According to DFT-LDA, a sheet of MnBi2Te4 (R-3m) (2 layers) has a maximum site-projected spin moment of 4.566 μ_B.
At the r2SCAN+rVV10 level, rock-salt lead selenide (Fm3̄m, #225) shows a calculated largest E_g near the Fermi energy of 0.626 eV and a calculated electronic gap between occupied and empty levels of 0.626 eV. Measurements on PbSe (Fm-3m) find a band gap of 0.26 eV (NaCl type, at L).
According to GGA-PBE, the (110) surface plane of MnPtAs (F4̄3m, #216) (film thickness 8.4 Å) has a net magnetic moment μ of 1.33 μB/atom.
At the GGA-PBEsol level, VWSi (P-62m) shows a D(E) averaged from about 0.4 eV below to about 0.4 eV above E_F of 0.598 states/eV per atom.
At the GGA-PBE level, InGaBAs₃ (P3m1, #156) shows a calculated bandgap of 0.00 eV.
At the PBE+D3(BJ) level, the (101̄0) surface plane of wurtzite aluminum phosphide (film thickness 13.4 Å) shows an EA of 3.83 eV.
At the DFT-LDA level, Al₇InN₈ (P3m1, #156) (remark: doubtful: it includes the strain energy of another functional's geometry) shows an E_form of -1.54 eV atom⁻¹.
According to GGA-PBE, the (100) surface plane of CoNiSi₄ (C2/m, #12) (film thickness 18.6 Å) has an E_surf of 1.26 J/m^2.
According to r²SCAN, FeTeS (Pmn2₁, #31) has an E_form of -0.21 eV atom⁻¹.
According to PBE+D3(BJ), an In-for-Sn substitution in a sheet of SnO (tin monoxide) (with 12.5% indium) has a work function φ of 4.50 eV.
At the PET-MAD-S 1.6+D3(BJ) (machine-learned potential) level, ScInN₂ (C2/m, #12) shows a VRH shear modulus G of 125.2 GPa and a Hill-averaged Young's modulus of 310.5 GPa.
According to PET-MAD-S 1.6 (machine-learned potential), bronze-phase titanium dioxide has an average volume per atom of 11.9 Å3/atom. When TiO2 (P42/mnm) is measured, the volume is 10.40 Å³/atom (diffraction).
According to GGA-PBEsol, an ultrathin sheet of Al₃Ga₅Te₂Se₂S₄ (remark: doubtful: it includes the strain energy of another functional's geometry) has an E_form of -0.56 eV atom⁻¹.
At the GGA-PBE level, the (112̄0) surface plane of ZnSiBi₂ (R3m, #160) (film thickness 9.0 Å) (remark: doubtful) shows a D(E) averaged from about 0.2 eV below to about 0.2 eV above E_F of 0.207 states/eV per atom.
According to revTPSS, a neutral vacancy on the Pt sublattice in PtNiCuAl₃ (P4mm, #99) (24-atom supercell, elemental reference states) (remark: doubtful: it includes the strain energy of another functional's geometry) has a ΔE_f of 1.67 eV.
According to GGA-PBEsol, the (110) surface plane of monoclinic cobalt monogermanide (C2/m, #12) (film thickness 10.6 Å) has an E_surf of 1.81 J/m^2.
At the GGA-PBEsol level, the (101̄0) surface plane of CaGa₂ (P6₃/mmc, #194) (film thickness 7.7 Å) (remark: doubtful) shows a D(E) averaged from about 0.2 eV below to about 0.2 eV above E_F of 0.729 states/eV per atom.
At the HSE level, the (010) surface plane of HfZrO₄ (HZO) (Pc, #7) (film thickness 15.7 Å) shows an ionization energy of 8.33 eV.
According to GGA-PBE, Li₈Se₃SO₁₆ (P1, #1) (remark: doubtful: it includes the strain energy of another functional's geometry) has a Li₂SO₄–Li₂SeO₄ mixing energy (P21/c endmembers as reference) of 2.083 meV atom⁻¹.
According to MACE-MPA-0 (machine-learned potential), γ-CuI (F-43m) has a K_0 of 38 GPa. In the lab, it shows a bulk modulus of 36.6 GPa (powder, high-pressure neutron diffraction).
According to r²SCAN, a neutral vacancy on the Al sublattice (next to 2 Al, 4 Cu and 6 Ta) in TaCuAl (Amm2, #38) (36-atom simulation cell) has a D(E) averaged from about 0.4 eV below to about 0.4 eV above E_F of 0.633 states/eV per atom.
According to r²SCAN, the (0001) surface plane of EuCd₂As₂ (P3̄m1, #164) (film thickness 14.2 Å) has a net magnetic moment μ of 1.40 μB/atom.
According to GGA-PBEsol, the (112̄0) surface plane of AuCuSn₂ (P3̄m1, #164) (film thickness 4.2 Å) has a D(E) averaged from about 0.2 eV below to about 0.2 eV above E_F of 0.486 states/eV per atom.
At the RPBE level, the (100) surface plane of MoGeSi (Cmmm, #65) (film thickness 9.3 Å) shows a work function φ of 4.11 eV.